cubic Cd1 Te4 Zn3 in No. 215, constrained to the PbZn<sub>3</sub>Te<sub>4</sub> lattice | DFT-HSE06 (remark: without LO-TO splitting) | highest-frequency Γ mode without LO–TO splitting: 153 cm⁻¹
cubic Mg6 N1 Si2 in No. 225 | DFT-PBEsol (remark: without LO-TO splitting) | highest-frequency Γ mode without LO–TO splitting: 538 cm⁻¹
trigonal Cd1 Mg1 S6 Zn4 in No. 156 | DFT-r2SCAN (remark: without LO-TO splitting) | highest-frequency Γ mode without LO–TO splitting: 399 cm⁻¹
o-HfO<sub>2</sub> in No. 29 | DFT-PBEsol (remark: without LO-TO splitting) | highest-frequency Γ mode without LO–TO splitting: 726 cm⁻¹ [experiment: HfO2 (monoclinic, P21/c): highest zone-centre phonon = 774 cm⁻¹ (highest Raman-active mode, Raman spectroscopy)]
SrAcGaO4 in I4mm, on the lattice of SrAcAlO4 | DFT-r2SCAN (remark: without LO-TO splitting) | highest-frequency Γ mode without LO–TO splitting: 681 cm⁻¹
MgO in P3m1, +3.6% shear strain between [1-100] and [11-20] | DFT-r2SCAN (remark: without LO-TO splitting) | highest-frequency Γ mode without LO–TO splitting: 684 cm⁻¹ [experiment: unstrained MgO (rocksalt, Fm-3m): highest zone-centre phonon = 396.5 cm⁻¹ (single crystal, 295 K, infrared reflectance)]
orthorhombic Br4 Cl1 I1 La2 in No. 38, at 4 GPa | r²SCAN+D4 (remark: without LO-TO splitting) | highest-frequency Γ mode without LO–TO splitting: 204 cm⁻¹
rhombohedral Au1 Cu2 Pd1 in No. 160 | DFT-PBEsol (remark: without LO-TO splitting) | highest-frequency Γ mode without LO–TO splitting: 254 cm⁻¹
Ir4Tl4AlB in C2/m | PET-OMAD-S (machine-learned potential) (remark: without LO-TO splitting) | highest-frequency Γ mode without LO–TO splitting: 665 cm⁻¹
rhombohedral Cl6 Li2 Ti1 in No. 148, constrained to the Li<sub>2</sub>HfCl<sub>6</sub> lattice | SevenNet-l3i5+D3(BJ) (machine-learned potential) (remark: without LO-TO splitting) | highest-frequency Γ mode without LO–TO splitting: 362 cm⁻¹
trigonal Hf2 Se4 Te2 Ti1 in No. 156 | rVV10 (remark: without LO-TO splitting) | highest-frequency Γ mode without LO–TO splitting: 265 cm⁻¹
rhombohedral Cd1 Ge1 O3 in No. 148, constrained to the ZnGeO<sub>3</sub> lattice | DFT-PBEsol (remark: without LO-TO splitting) | highest-frequency Γ mode without LO–TO splitting: 783 cm⁻¹
rhombohedral Al2 As5 B2 Ga1 in No. 160 | DFT-r2SCAN (remark: without LO-TO splitting) | highest-frequency Γ mode without LO–TO splitting: 662 cm⁻¹
orthorhombic Ag3 P1 in No. 59 | DFT-PBEsol (remark: without LO-TO splitting) | highest-frequency Γ mode without LO–TO splitting: 190 cm⁻¹
Mg2HgZn2S5 in R3m | PET-OMat-S (machine-learned potential) (remark: without LO-TO splitting) | highest-frequency Γ mode without LO–TO splitting: 377 cm⁻¹
orthorhombic La2 Pt1 Zn1 in No. 38 | DFT-PBEsol (remark: without LO-TO splitting) | highest-frequency Γ mode without LO–TO splitting: 166 cm⁻¹
Ag3Ga in Pm-3m | HSE12 (remark: without LO-TO splitting) | highest-frequency Γ mode without LO–TO splitting: 156 cm⁻¹
Mn2Ge in P63/mmc, +1% biaxial strain in the (0001) plane, other dimensions held | DFT-r2SCAN (remark: without LO-TO splitting) | highest-frequency Γ mode without LO–TO splitting: 264 cm⁻¹
trigonal Hg1 Mg3 Se3 Te1 in No. 156, +2.4% (11-20) biaxial strain, out-of-plane dimension fixed | PET-OMat-S+D3(BJ) (machine-learned potential) (remark: without LO-TO splitting) | highest-frequency Γ mode without LO–TO splitting: 283 cm⁻¹
NaBO2 in Cmc21, -3% uniaxial strain along [010] | DFT-r2SCAN (remark: without LO-TO splitting) | highest-frequency Γ mode without LO–TO splitting: 1470 cm⁻¹
monoclinic P4 V1 in No. 15, (100) biaxial strain, ε = -2.4% | DFT-PBEsol (remark: without LO-TO splitting) | highest-frequency Γ mode without LO–TO splitting: 519 cm⁻¹
A15 Nb<sub>3</sub>Au, (110) biaxial strain, ε = +1% | DFT-r2SCAN (remark: without LO-TO splitting) | highest-frequency Γ mode without LO–TO splitting: 214 cm⁻¹
CuAuGa2S4 in I-4 | PET-MAD-S 1.6 (machine-learned potential) (remark: without LO-TO splitting) | highest-frequency Γ mode without LO–TO splitting: 356 cm⁻¹
tetragonal Ge3 Si2 Sn1 in No. 119 | DFT-PBEsol (remark: without LO-TO splitting) | highest-frequency Γ mode without LO–TO splitting: 383 cm⁻¹